DFT results

Task: estimate the r2SCAN+rVV10 result for Y₂PtSe₄ (P2₁/c).
Answer: E_form -1.62 eV per atom

Q: What does DFT (r2SCAN) give for Nd₂PdPb (P4₂/mnm)?
A: The E_form is -0.69 eV per atom.

Q: What does DFT (r2SCAN) give for Au₂RuO₅ (Cmmm)?
A: The E_form is -0.49 eV per atom.

Q: What does DFT (r2SCAN) give for L12 NiPt₃?
A: The E_form is -0.09 eV per atom.

Task: estimate the r2SCAN+rVV10 result for Fe₂As (Pmmn).
Answer: E_form -0.05 eV per atom

Q: What does DFT (r2SCAN) give for MoNi₂Si₂ (I4/mmm)?
A: The E_form is -0.26 eV per atom.

Task: estimate the DFT (r2SCAN) result for Ge2O3(TeO3) (Cm).
Answer: E_form -1.47 eV per atom

Task: estimate the r2SCAN+rVV10 result for Y₂NiS₅ (P2₁/m).
Answer: E_form -1.50 eV per atom

Q: What does r2SCAN+rVV10 give for Sr₄Bi₆O₁₉ (I23)?
A: The E_form is -1.65 eV per atom.

Task: estimate the DFT (r2SCAN) result for Ta6BiSb (Pm-3).
Answer: E_form 0.02 eV per atom

Task: estimate the DFT (r2SCAN) result for Li2GeIrO6 (R3).
Answer: E_form -1.51 eV per atom

Q: What does r2SCAN+rVV10 give for CoAu2Mo2Te5 (R-3m)?
A: The E_form is 0.14 eV per atom.

Q: What does DFT (r2SCAN) give for Bi2Fe4O9 (Pbam)?
A: The E_form is -1.55 eV per atom.

Task: estimate the r2SCAN+U result for Fe8V7O24 (R3).
Answer: E_form -2.06 eV per atom

Task: estimate the DFT (r2SCAN) result for Ag₂HfIrO₅ (P1).
Answer: E_form -1.58 eV per atom

Q: What does r2SCAN+rVV10 give for Ag₅PO₄ (Pmn2₁)?
A: The E_form is -1.01 eV per atom.

Task: estimate the DFT (PBEsol) result for TiMoMnRu₃Ga₂ (Cmme).
Answer: E_form -0.36 eV per atom

Task: estimate the DFT (r2SCAN) result for ordered Ga₀.₅Al₁.₅O₃ (Pc) (spin polarization neglected).
Answer: E_form -2.99 eV per atom

Q: What does DFT (r2SCAN) give for Ga₈C (P2₁/c)?
A: The E_form is 0.05 eV per atom.

Q: What does r2SCAN+rVV10 give for CoAu₂Te₅ (P1̄)?
A: The E_form is -0.08 eV per atom.

Task: estimate the r2SCAN+U+rVV10 result for CoSbO₂(PO₄) (P2/c).
Answer: E_form -1.86 eV per atom

Q: What does r2SCAN+rVV10 give for TiP₃N₆ (P1)?
A: The E_form is -0.76 eV per atom.

Q: What does r2SCAN+D4 give for TeO₂ (Fm3̄m)?
A: The E_form is -0.68 eV per atom.
Experimentally, TeO2 (P43212) has a formation enthalpy of -322.7 kJ/mol (298.15 K).

Q: What does DFT (r2SCAN) give for TcNiSi₂ (C2)?
A: The E_form is -0.48 eV per atom.